Simulation summary

According to HSE06, SnGe4Se5 (#71) ([001] axis strained uniaxially by +1%) has a calculated band-gap energy of 0.00 eV. At the r2SCAN level, MgLa2N (#194) shows a cell volume per atom of 26.5 Å³ per atom. According to GW (G₀W₀@PBEsol), Ga3AlPAs3 (#156) (biaxially strained by +2% in the (10-10) plane, cell otherwise fixed) has a calculated smallest direct gap of 1.370 eV. According to r2SCAN, In3Al2BP6 (#156) (at 4.5 GPa) has a lattice parameter along the a axis of 3.853 Å, a lattice parameter c of 19.18 Å, a mass density of 4.008 g cm⁻³, a mean nearest-neighbour (NN) spacing of 2.295 Å, a shortest center-to-vertex distance in the B coordination polyhedron of 1.922 Å and a maximum first-shell bond length around boron of 1.922 Å. At the LAK level, CSe2 (#136) (+0.75% shear deformation between [110] and [001]) shows a conduction-band effective mass of 1.24 m_e. At the r2SCAN level, NaSnF2I (P21/m) shows an enthalpy of formation of -2.11 eV/atom. At the WC level, MoRu2Ni (#123) (in the NbRu2Ni lattice) shows a magnetization M of 0.00 μB/atom. At the PET-MAD-S 1.6 (machine-learned potential) level, Ta5W4Mo (#123) shows a softest optical mode frequency at q = 0 (negative if unstable) of 40.38 1/cm. According to r2SCAN, Mg2Hg2SSe3 (#160) has a cell volume per atom of 27.0 Å³ per atom. According to PBEsol, RuCoAg2Al6 (#156) (-1.2% equibiaxial strain in (10-10)) has a cell volume per atom of 15.5 Å³ per atom. At the HSE06 level, MgHgZn2TeSe3 (#8) (+3% equibiaxial strain in (001)) shows a cell volume per atom of 27.4 Å³ per atom. At the r2SCAN level, FeCo4Ni2Pd (#6) shows a magnetization M of 1.51 μB/atom. According to MS2, CdAlAsTe (#160) has a hole effective mass (harmonic mean over directions) of 0.231 m_e. At the GAM level, Y5S7 (#12) shows a density of states within about 0.4 eV of the Fermi energy of 0.181 states/eV per atom. At the HSE06 level, TiCu6Al (#25) (remark: doubtful: it includes the strain energy of another functional's geometry) shows an enthalpy of formation of -0.07 eV/atom. According to PBEsol, Ru2CoNiAl4 (P4/mmm) has an enthalpy of formation of -0.65 eV/atom. According to PBEsol, InGaB2N4 (#121) (remark: without LO-TO splitting) has a highest optical phonon frequency at Γ of 897 1/cm. At the HSE06 level, Hf2VSe3Te3 (#156) shows a magnetization M of 0.15 μB/atom. According to PBEsol, Hg2Tl4SeS (P2/m) has a lattice parameter along the a axis of 7.237 Å, a b-axis lattice constant of 4.242 Å, a lattice parameter c of 7.857 Å, a mass density of 9.679 g cm⁻³, a mean nearest-neighbour (NN) spacing of 2.973 Å and an angle β between the conventional lattice vectors a and c of 108.9 °. According to HSE06, Ni3N2 (#167) (remark: doubtful: it relaxed to a cell whose proportions differ from the given one's by over 8%) has a density of states within about 0.2 eV of the Fermi energy of 0.275 states/eV per atom. At the rev-vdW-DF2 level, Zr3S3Se2Te (#156) shows a density of states within about 0.2 eV of the Fermi energy of 0.549 states/eV per atom. At the WC level, NiAuIn (#74) ([010] axis strained uniaxially by +0.8%) shows a density of states within about 0.2 eV of the Fermi energy of 0.469 states/eV per atom, a strain-induced change in total energy of 0.149 meV per atom and a tension-positive uniaxial stress of 0.563 GPa. In experiments on NiTi (P21/m) at ambient pressure, the volume is 13.69 Å³/atom (diffraction). According to r2SCAN, B2 NiTi (#221) (at 16 GPa) has a cell volume per atom of 12.3 Å³ per atom. As measured, CdSe (F-43m) has a band gap of 1.7 eV (sphalerite, 300 K, direct). At the GW (G₀W₀@PBEsol) level, cubic CdSe (#216) shows a calculated band-gap energy of 1.26 eV. At the HISS level, MgCd4S4Te (#160) ([0001] axis strained uniaxially by -1.2%) shows a calculated band-gap energy of 1.28 eV. At the r2SCAN level, NpAsS (P4/nmm) (+1.5% biaxial strain in the (001) plane) shows a magnetization M of 1.27 μB/atom. According to r2SCAN, CsHgCl3 (Pm-3m) (on the lattice of CsPbCl3) (remark: without LO-TO splitting) has a highest optical phonon frequency at Γ of 112 1/cm. According to vdW-DF-C09, PdSn4 (Ccce) (+3% uniaxial strain along [100], other dimensions held) (remark: doubtful) has a density of states within about 0.2 eV of the Fermi energy of 0.433 states/eV per atom. At the HSE06 level, Mg2Zn3Se2O3 (P1) shows a calculated band-gap energy of 2.20 eV. According to rVV10, C4O6 (#14) (remark: doubtful) has a hole effective mass (harmonic mean over directions) of 5.090 m_e. At the HSE06 level, Lu2TeS (#160) shows a vt (polycrystal) of 2.400 km/s and a ΘD (elastic) of 278.1 K. At the SevenNet-l3i5 (machine-learned potential) level, Mo2Fe3Ni4 (#12) shows an enthalpy of formation of -0.07 eV/atom.